DFT results

With SCAN, we obtain for cubic TiAl3 an average DOS within approximately ±0.2 eV of the Fermi level of 0.561 states/eV per atom and an average Fermi velocity of 5.258 10⁵ m/s.

Calculations on CoPt3 (space group C2/m) (+3.6% biaxial strain in the (001) plane, other dimensions held) with DFT-LDA yield an average DOS within approximately ±0.2 eV of the Fermi level of 1.384 states/eV per atom, an average Fermi velocity of 2.930 10⁵ m/s, a spin polarization near the Fermi level of -35.43 % and a largest local magnetic moment (spin contribution) of 2.030 Bohr magnetons. In experiments on unstrained CoPt3 (Pm-3m), the ordered moment is 1.64 μB (for Co, polarized neutron diffraction).

With DFT-LDA, we obtain for YNiSi2 (space group Amm2) an average DOS within approximately ±0.2 eV of the Fermi level of 0.507 states/eV per atom and an average Fermi velocity of 3.500 10⁵ m/s.

With DFT-LDA, we obtain for IrCu (space group No. 129) an average DOS within approximately ±0.2 eV of the Fermi level of 0.721 states/eV per atom, an average Fermi velocity of 3.400 10⁵ m/s, a shear modulus (VRH average) of 123.5 GPa, a VRH Young's modulus of 321.8 GPa, a c11 of 469.4 GPa and a c12 of 190.2 GPa.

Calculations on Rh2CuTi3 (space group No. 65) with HSE06 hybrid DFT yield an average DOS within approximately ±0.2 eV of the Fermi level of 0.502 states/eV per atom.

Calculations on HfPd2Au (space group I4/mmm) with LDA (VWN) yield an average DOS within approximately ±0.2 eV of the Fermi level of 0.308 states/eV per atom and an average Fermi velocity of 6.250 10⁵ m/s.

Calculations on Ba2MgAu (space group No. 123) with WC yield an average DOS within approximately ±0.2 eV of the Fermi level of 1.004 states/eV per atom and an average Fermi velocity of 4.017 10⁵ m/s.

Calculations on AgInTe2 (space group No. 160) with WC yield an average DOS within approximately ±0.2 eV of the Fermi level of 0.193 states/eV per atom and an average Fermi velocity of 3.463 10⁵ m/s.

With rev-vdW-DF2, we obtain for ZrTiMo2Si4 (space group Pm) an average DOS within approximately ±0.2 eV of the Fermi level of 0.553 states/eV per atom.

Calculations on Zr2AlN (space group No. 166) with DFT-LDA yield an average DOS within approximately ±0.2 eV of the Fermi level of 0.366 states/eV per atom and an average Fermi velocity of 4.526 10⁵ m/s.

With SG4, we obtain for ordered Ba0.5Sr0.5Ni2 (space group No. 71) (remark: doubtful: the average over energy may be far from the value at the Fermi level itself, and can even change the other way) an average DOS within approximately ±0.2 eV of the Fermi level of 1.298 states/eV per atom.

Calculations on PbSi3 (space group No. 12) with r²SCAN-L yield an average DOS within approximately ±0.2 eV of the Fermi level of 0.052 states/eV per atom.